Simulation summary

[SevenNet-l3i5+D3(BJ) (machine-learned potential)] wolframite InTaO4 in P2/c: volume = 12.3 Å3/atom [measured: volume 11.98 Å³/atom (diffraction)]
[rSCAN] BaRbCl3 in P4/mbm: electron effective mass = 0.46 m_0
[PET-MAD-S 1.6+D3(BJ) (machine-learned potential)] MgLi2F4 in Cmmm: bulk modulus B_0 = 55 GPa
[PET-OMAD-S+D3(BJ) (machine-learned potential)] Ga2TeS in P3m1, P3m1 configuration, 33% heteroatomic pairs: energy relative to the ordered P63mc structure = -2.500 meV per atom
[LAK] InCuPdHf in F-43m: electronic density of states near the Fermi level (within about 0.2 eV) = 0.367 states/eV per atom, Fermi-surface average of v_F = 5.387 10⁵ m/s
[r2SCAN+rVV10] HfK2Br5I in I4mm, using the Tl2HfBr5I cell parameters: calculated smallest direct gap = 3.024 eV
[r2SCAN] SnTiBa2O6 in P4/mmm, applied [001]–[110] shear of +5.4%: electron effective mass = 0.40 m_0
[r2SCAN] quartz (silica) in P3221, applied [0001]–[11-20] shear of +1.5%: electron effective mass = 0.50 m_0 [measured: SiO2 (amorphous): electron mass 0.5 m_e (film, tunnelling effective mass, thermally grown thin oxide, Fowler-Nordheim tunnelling)]
[PET-MAD-S 1.6 (machine-learned potential)] Mo2Y2C3 in C2/m: lowest zone-center optical phonon frequency (negative if imaginary) = 124.9 cm⁻¹
[MACE-MPA-0 (machine-learned potential)] KYIn2Cl6 in R3, +3% shear strain between [1-100] and [0001]: strain energy = 0.471 meV per atom, shearing stress = 0.145 GPa
[HSE06] PdS2Br6 in P-1: calculated smallest direct gap = 2.223 eV
[LDA] La2N in P63mc: calculated band gap = 0.00 eV